{"formula": "scheelite-type BaWO4", "xc": "r2SCAN+rVV10", "heat of formation [eV atom⁻¹]": -2.9, "expt.": "formation enthalpy -407.7 kcal/mol (298 K)"}
{"formula": "WSnS2Se2", "sg": "R3m", "xc": "LDA", "volume per atom [Å^3/atom]": 20}
{"formula": "TaNbPt2Pd8", "sg": "C2/m", "case": "+3% uniaxial strain along [100]", "xc": "PBEsol", "lowest optical-branch frequency at the BZ center (negative for an imaginary mode) [1/cm]": 61.75}
{"formula": "Ga2InB2P5", "sg": "Cm", "xc": "SOGGA11", "heat of formation [eV atom⁻¹]": -0.2}
{"formula": "LiAsN2", "sg": "I-42d", "xc": "DSH", "computed min. direct gap [eV]": 5.937}
{"formula": "Dy2AsO2", "sg": "I4/mmm", "xc": "r2SCAN", "magnetization M [Bohr magnetons per atom]": 2.0}
{"formula": "bixbyite In2O3", "sg": "Ia-3", "case": "+1.5% biaxial strain in the (111) plane", "xc": "PBEsol", "volume per atom [Å^3/atom]": 13, "expt.": "unstrained In2O3 (Ia-3): volume 12.94 Å³/atom (diffraction)"}
{"formula": "Zn4SeSPo2", "sg": "I-4", "case": "+1% uniaxial strain along [110]", "xc": "PBEsol+D3", "computed energy gap [eV]": 0.5}
{"formula": "MgTi2C", "sg": "P6_3/mmc", "xc": "PBEsol", "room-temperature resistivity [μΩ-cm]": 26}
{"formula": "CaSnTe2", "sg": "P4/mmm", "xc": "PET-MAD-S 1.6 (machine-learned potential)", "lowest optical-branch frequency at the BZ center (negative for an imaginary mode) [1/cm]": -34.76}
{"formula": "BaMgAsBr", "sg": "P4/nmm", "case": "+1% biaxial strain in the (110) plane", "xc": "r2SCAN", "strain along the (110) plane normal [%]": -0.502}
{"formula": "Au6ZnCu2", "sg": "P-1", "xc": "HSE06", "electronic DOS in a window of about ±0.4 eV centered on the Fermi energy [states/eV per atom]": 0.239}
{"formula": "Nb3Te", "sg": "Pm-3n", "xc": "r2SCAN", "electronic DOS in a window of about ±0.2 eV centered on the Fermi energy [states/eV per atom]": 0.522, "Voigt–Reuss–Hill shear modulus [GPa]": 93.65, "polycrystalline Young's modulus (Hill) [GPa]": 239.2, "elastic tensor component C11 [GPa]": 326.8, "elastic tensor component C12 [GPa]": 104.9, "elastic tensor component C44 [GPa]": 83.63}
{"formula": "SrCaSn2Te3S", "sg": "Pm", "xc": "PBEsol", "remark": "doubtful", "static εr": 28}
{"formula": "Zn2SiTe4", "sg": "I-42m", "xc": "LAK", "CBM effective mass [mₑ]": 0.65}
{"formula": "Cd2HgZn3S6", "sg": "P3m1", "xc": "PET-MAD-S 1.6+D3(BJ) (machine-learned potential)", "bulk modulus [GPa]": 67}
{"formula": "LaAgGa2", "sg": "R-3m", "xc": "PBEsol", "remark": "without LO-TO splitting", "highest-frequency Γ mode without LO–TO splitting [1/cm]": 187}
{"formula": "Sr2AgAs", "sg": "R-3m", "xc": "TPSSh", "computed energy gap [eV]": 0.9}
{"formula": "SiC", "sg": "P3m1", "xc": "HSEsol", "computed energy gap [eV]": 2.6, "expt.": "SiC (α, P63mc): band gap 3.03 eV"}
{"formula": "Cd3Pt4Li", "sg": "I4/mmm", "xc": "BEEF-vdW", "electronic DOS in a window of about ±0.2 eV centered on the Fermi energy [states/eV per atom]": 0.335}
{"formula": "SrMgO2", "sg": "P4/nmm", "xc": "PBEsol", "remark": "doubtful", "mh* (harmonic average over directions) [mₑ]": 1.430}
{"formula": "In2SSe2", "sg": "C2/m", "xc": "r2SCAN+D3(BJ)", "CBM effective mass [mₑ]": 0.58}
{"formula": "Cs4AuBr3", "sg": "Cmmm", "xc": "HSE06", "volume per atom [Å^3/atom]": 50}
{"formula": "fcc Rh", "xc": "PET-OMAD-S (machine-learned potential)", "longitudinal wave speed cL in a polycrystal [km s⁻¹]": 6.355, "S-wave velocity of the polycrystalline material [km s⁻¹]": 3.745, "Debye temperature ΘD from the average sound velocity [K]": 519.2, "expt.": "longitudinal speed of sound 6 km/s, transverse speed of sound 3470 m/s, Debye temperature 500 K (calorimetric, low-temperature heat capacity)"}
{"formula": "CaZnTe2", "sg": "P-31m", "xc": "PET-OMat-S (machine-learned potential)", "heat of formation [eV atom⁻¹]": -0.8}
{"formula": "Rb3AuI2", "sg": "I4/mmm", "xc": "AM05", "computed energy gap [eV]": 3.1}
{"formula": "YScGaN3", "sg": "P3m1", "xc": "GLLB-SC", "mh* (harmonic average over directions) [mₑ]": 0.697}
{"formula": "Y2Se3", "sg": "P2_1/m", "xc": "LDA", "mh* (harmonic average over directions) [mₑ]": 0.651}
{"formula": "Ru2Al7", "sg": "P-31m", "xc": "HSE06", "computed energy gap [eV]": 0.0}
{"formula": "WSTe", "sg": "R3m", "xc": "PET-MAD-S 1.6+D3(BJ) (machine-learned potential)", "average κL at room temperature [W/m-K]": 20.77, "in-plane (⊥ c) lattice thermal conductivity at room temperature [W/m-K]": 30.26, "lattice thermal conductivity κL along c at room temperature [W/m-K]": 1.802, "κl,avg (300 K, no isotope scattering) [W/m-K]": 21.82}
{"formula": "Ti3Cu2NiGaAl2", "sg": "Amm2", "xc": "HSE12s", "computed energy gap [eV]": 0.0}
{"formula": "GdSbO4", "sg": "P2/c", "xc": "CHGNet 0.3.0 (machine-learned potential)", "volume per atom [Å^3/atom]": 14}